Simulation summary

compound, symmetry, system, theory, volume [Å^3/atom], experiment
Cs₄CdNi₃F₁₂, R3̄m, -, PET-OMat-S+D3(BJ) (machine-learned potential), 17.0, volume 16.70 Å³/atom (diffraction)
SiO2, P6222, +1.2% biaxial strain in the (10-10) plane, PBEsol, 14.0, unstrained SiO2 (P6222): volume 13.23 Å³/atom (diffraction)
CoNi₂Cu₂, R3m, -, PBEsol, 10.7, -
ordered WSe₁.₅Te₀.₅, P3m1, -, PBE+rVV10L, 21.9, -
ordered Si₀.₅Ge₀.₅, Pmm2, -, r2SCAN+rVV10, 21.3, -
ordered Ir₂Si₀.₅Ge₀.₅, P6̄m2, -, r2SCAN, 14.0, -
rutile germanium dioxide, -, +0.8% biaxial strain in the (001) plane, r2SCAN, 9.4, unstrained GeO2 (P42/mnm): volume 9.20 Å³/atom (diffraction)
6H-zinc sulfide, -, started as P63mc (form 2), optB88-vdW, 20.0, "ZnS (8-layer polytype, P63mc): volume 19.71 Å³/atom (diffraction)"
HgY, Pm3̄m, -, r2SCAN, 25.5, volume 24.96 Å³/atom (diffraction)
ordered Mg₀.₅Hg₁.₅GeSe₄, C2, +1.6% biaxial strain in the (001) plane, PET-OMat-S (machine-learned potential), 28.7, -
titanium orthosilicate, Cmmm, -1.5% biaxial strain in the (001) plane, vdW-DF-cx, 9.0, -
L12 LaPb3, Pm-3m, -1% biaxial strain in the (001) plane, PET-OMAD-S (machine-learned potential), 29.4, unstrained LaPb3 (Pm-3m): volume 29.52 Å³/atom (diffraction)
LiCd₃, P6₃/mmc, -, revPBE, 20.2, -
cubic sodium selenoantimonate, I4̄3m, -1.2% biaxial strain in the (001) plane, SevenNet-0 (machine-learned potential), 26.5, unstrained Na3SbSe4 (I-43m): volume 26.38 Å³/atom (diffraction)
Na5LiSe6, P-62m, -0.8% uniaxial strain along [001], PBEsol, 24.3, -
8H-SiC, P63mc, +0.8% biaxial strain in the (0001) plane, Tersoff (force field), 9.9, "unstrained SiC (8-layer polytype, P63mc): volume 10.34 Å³/atom (diffraction)"